Simulation summary

* δ-titanium mononitride, (001) biaxial strain, ε = +2%: rSCAN lowest optical phonon at the zone centre (negative if imaginary) 458.5 cm⁻¹
* Rb6AuCuO2 (P-6m2), (0001) biaxial strain, ε = +1.2%: PBEsol lattice constant a 7.577 Å, lattice constant c 6.860 Å, density 3.921 g/cm³, mean distance to the nearest neighbour 2.882 Å, shortest distance from Cu to its first shell of neighbours 3.792 Å, longest distance from Cu to its first shell of neighbours 4.697 Å
* ordered ZnS0.5Se0.5 (P3m1): PBEsol lowest optical phonon at the zone centre (negative if imaginary) 29.89 cm⁻¹, mean electronic relative permittivity 6.709, long-wavelength refractive index (mean over directions) 2.590
* ZnIn4GeN6 (Cm), at the lattice parameters of ZnIn4SiN6: optB88-vdW computed band gap 0.00 eV
* CoGaAl (F-43m): PBEsol density of states within about 0.2 eV of the Fermi level 0.647 states/eV per atom, mean Fermi velocity 5.615 10⁵ m/s, shear modulus (Hill average) 48.06 GPa, Young's modulus (Hill average) 128.3 GPa, elastic constant C11 193.5 GPa, elastic constant C12 97.88 GPa
* Li4Mn3ZnO8 (C2/m): PBE+U largest spin moment on one atom 3.870 μB
* tungsten phosphide (WP) (F-43m): PBE volume 19.9 Å³/atom; vs experiment: WP (Pnma): volume = 14.39 Å³/atom (diffraction)
* MoRuSe2Te2 (P2/m), P = 1 GPa: PET-OMat-S (machine-learned potential) volume 21.5 Å³/atom
* ordered InSe0.25S0.75 (P3m1): PET-OMat-S+D3(BJ) (machine-learned potential) lowest optical phonon at the zone centre (negative if imaginary) 19.97 cm⁻¹
* PtNiSi2 (Pmn21), +1.5% uniaxial deformation along [010]: PBE longest distance from Ni to its first shell of neighbours 2.857 Å, mean transverse strain -0.492 %
* ZnNi2O4 (Fd-3m), +2% biaxial strain in the (111) plane, other dimensions held: CHGNet 0.3.0 (machine-learned potential) energy relative to the unstrained cell 3.378 meV/atom, mean in-plane stress, positive in tension 4.065 GPa
* monoclinic zirconium dioxide (P21/c): rev-vdW-DF2 (remark: doubtful) hole mass (harmonic mean over directions) 2.748 m_e
* rock-salt CaS (Fm-3m): PBE (remark: without LO-TO splitting) top optical phonon 216 cm-1; vs experiment: highest zone-centre phonon = 232 cm⁻¹ (infrared spectroscopy)
* Au2NiAg (F-43m): PBE volume 16.3 Å³/atom
* ordered Sn0.5Ge0.5O2 (Pmn21), strained +2.25% in shear between [001] and [100]: PBE mean distance to the nearest neighbour 1.958 Å, shortest distance from Sn to its first shell of neighbours 2.038 Å, longest distance from Sn to its first shell of neighbours 2.108 Å
* SnSiO4 (Cmmm), -1% biaxial strain in the (001) plane: SCAN energy relative to the unstrained cell 3.169 meV/atom, mean in-plane stress, positive in tension -4.829 GPa
* Ga3AlN2P2 (Cm): PBEsol volume 15.5 Å³/atom
* La2FeAlO6 (P4/mmm): MACE-MPA-0 (machine-learned potential) bulk modulus 178 GPa
* ordered Sc0.8Ga0.2N (R-3m): MACE-MPA-0 (machine-learned potential) shear modulus (Hill average) 132.5 GPa, Young's modulus (Hill average) 325.7 GPa, elastic constant C11 403.9 GPa, elastic constant C12 113.5 GPa, elastic constant C13 86.57 GPa, elastic constant C33 421.7 GPa
* CoNi2B3 (Cmcm): LDA (remark: doubtful: it includes the strain energy of another functional's geometry) energy of formation -0.35 eV/atom
* wurtzite cuprous chloride: PBE+D3(BJ) energy relative to the I41/amd structure -9.81 meV/atom
* Ga2B4N5P (P3m1), at the lattice parameters of Al2B4N5P: rev-vdW-DF2 mean distance to the nearest neighbour 1.726 Å, mean distance from the Ga site to its 3 nearest neighbours 1.895 Å
* Ga3Al3As5Sb (P3m1), +1.5% biaxial strain in the (10-10) plane: PBE energy relative to the unstrained cell 4.032 meV/atom, mean in-plane stress, positive in tension 1.796 GPa
* MgSnO2 (Imma): mBJ computed band gap 2.18 eV
* arsenic tritelluride (As2Te3), isolated sheet, strained +0.8% along both in-plane axes: PBEsol electron affinity 4.26 eV
* CdI2-type FeBr2 (P-3m1), +1% uniaxial strain along [11-20]: HSE06 net moment 1.33 μB/atom; vs experiment: unstrained FeBr2 (P-3m1): saturation moment per atom = 1.416 μB (in a saturating field, 4.2 K, magnetization above the metamagnetic transition at 3.15 T)
* HfV2H4 (I41/a), (100) biaxial strain, ε = +1%: PBE lattice constant c 7.910 Å, density 8.145 g/cm³, mean distance to the nearest neighbour 1.837 Å, shortest distance from Hf to its first shell of neighbours 2.040 Å, longest distance from Hf to its first shell of neighbours 2.050 Å, strain normal to the (100) plane -1.025 %
* HfSn2Se6 (P-3m1): rev-vdW-DF2 energy of formation -0.67 eV/atom
* chalcopyrite copper gallium selenide (I-42d): PBE lowest optical phonon at the zone centre (negative if imaginary) 51.33 cm⁻¹
* ordered Mg0.125Zn0.875O (Amm2): MACE-MPA-0 (machine-learned potential) energy of formation -1.72 eV/atom
* PbSb2O6-type strontium metaantimonate, -1% uniaxial deformation along [0001]: LDA computed smallest direct gap 3.155 eV
* NaSnNiF6 (P321): PBE+U energy of formation -2.57 eV/atom